Task: estimate the r2SCAN result for HfPb₂GeO₈ in Cmmm.
Answer: volume 12.4 Å³/atom

Task: estimate the AM05 result for Cs₂HfSe₃ in Cmcm.
Answer: volume 37.1 Å³/atom

Task: estimate the PBEsol result for Fe₃Sn in Immm.
Answer: volume 12.9 Å³/atom
When Fe3Sn (P63/mmc) is measured, the volume is 13.98 Å³/atom (diffraction).

Task: estimate the PBEsol result for Ga₄Al₂AsSb₅ in P3m1.
Answer: volume 27.8 Å³/atom

Task: estimate the r2SCAN result for zirconium disulfide in C2/m.
Answer: volume 23.2 Å³/atom

Q: What does PET-OMAD-S (machine-learned potential) give for Sc₃GaAl₂N₆ in P3̄m1?
A: The volume is 9.9 Å³/atom.

Task: estimate the r2SCAN+SOC result for Sr₃MgAg₂ in P4/mmm.
Answer: volume 31.9 Å³/atom

Q: What does r2SCAN give for YNiAl in P6̄2m?
A: The volume is 18.0 Å³/atom.

Q: What does LAK give for Al₆N₅P in P31m (under biaxial strain of +1.2% in the (0001) plane)?
A: The volume is 12.0 Å³/atom.

Task: estimate the PET-OMat-S (machine-learned potential) result for Al₂PBi in I4̄2d (uniaxial strain ε = -3% along [001]).
Answer: volume 25.9 Å³/atom

Q: What does PET-MAD-S 1.6 (machine-learned potential) give for Ga₃AlBAs₅ in R3m?
A: The volume is 20.9 Å³/atom.

Q: What does PBEsol give for Hf₄ZnN₂S in P6̄m2?
A: The volume is 14.6 Å³/atom.

Task: estimate the r2SCAN-L result for ZrPtGe in F-43m (-4.5% biaxial strain in the (001) plane).
Answer: volume 19.1 Å³/atom
Experiment gives unstrained ZrPtGe (Pnma) a volume of 16.91 Å³/atom (295 K, diffraction).

Q: What does SOGGA11 give for GaAlBAs₃ in P3m1 (under biaxial strain of -3% in the (0001) plane)?
A: The volume is 18.8 Å³/atom.

Q: What does PBEsol give for Ca₈SnGeP₂ in I4/mmm?
A: The volume is 28.8 Å³/atom.

Task: estimate the N12 result for In₄GeS₃ in I4/mmm.
Answer: volume 21.7 Å³/atom

Task: estimate the PET-OMAD-S (machine-learned potential) result for ordered Cd₀.₇₅Hg₀.₂₅Te in P3m1.
Answer: volume 34.4 Å³/atom

Q: What does PBEsol give for RhNiHg₂ in P4/mmm?
A: The volume is 15.7 Å³/atom.

Q: What does GFN1-xTB (tight binding) give for Ga₂AlPAs₂ in P3m1?
A: The volume is 22.8 Å³/atom.

Q: What does PBEsol give for Ga₃B₂NAs₄ in R3m?
A: The volume is 16.5 Å³/atom.

Task: estimate the PBEsol result for GaBP2 in P3m1 (+3% biaxial strain in the (0001) plane).
Answer: volume 16.4 Å³/atom

Q: What does SevenNet-0 (machine-learned potential) give for PbMnF₆ in R3̄?
A: The volume is 17.0 Å³/atom.

Q: What does PET-OMat-S (machine-learned potential) give for Cu3Au-type Pt₃In?
A: The volume is 16.6 Å³/atom.
When it is measured, the volume is 15.86 Å³/atom (diffraction).

Task: estimate the HSE12s result for Cu₂SnTe₃ in Imm2 (under biaxial strain of +2% in the (010) plane).
Answer: volume 30.0 Å³/atom

Q: What does BEEF-vdW give for La₂CoGa in R3m (remark: doubtful: it relaxed to a cell whose proportions differ from the given one's by over 8%)?
A: The volume is 26.8 Å³/atom.

Q: What does LDA give for Zr₅TaSi₄ in P4/m?
A: The volume is 17.4 Å³/atom.

Q: What does r2SCAN give for YBaCuFeO₅ in P4mm (remark: not the ground state)?
A: The volume is 12.9 Å³/atom.

Q: What does r2SCAN+SOC give for Ti₃NiPd₂Ge₃ in Amm2 (uniaxial strain ε = +1.5% along [100])?
A: The volume is 15.0 Å³/atom.

Q: What does optB88-vdW give for Ta3Sn in Pm-3n (-2.4% biaxial strain in the (001) plane)?
A: The volume is 18.4 Å³/atom.
As measured, unstrained Ta3Sn (Pm-3n) has a volume of 18.36 Å³/atom (diffraction).

Q: What does rVV10 give for ZrVS4 in P2/m?
A: The volume is 20.4 Å³/atom.

Q: What does LDA give for ScNi2P2 in P-3m1?
A: The volume is 13.7 Å³/atom.

Q: What does LDA give for platinum ditelluride in P3̄m1 (uniaxial strain ε = -1% along [112̄0])?
A: The volume is 24.1 Å³/atom.
When unstrained PtTe2 (P-3m1) is measured, the volume is 24.43 Å³/atom (diffraction).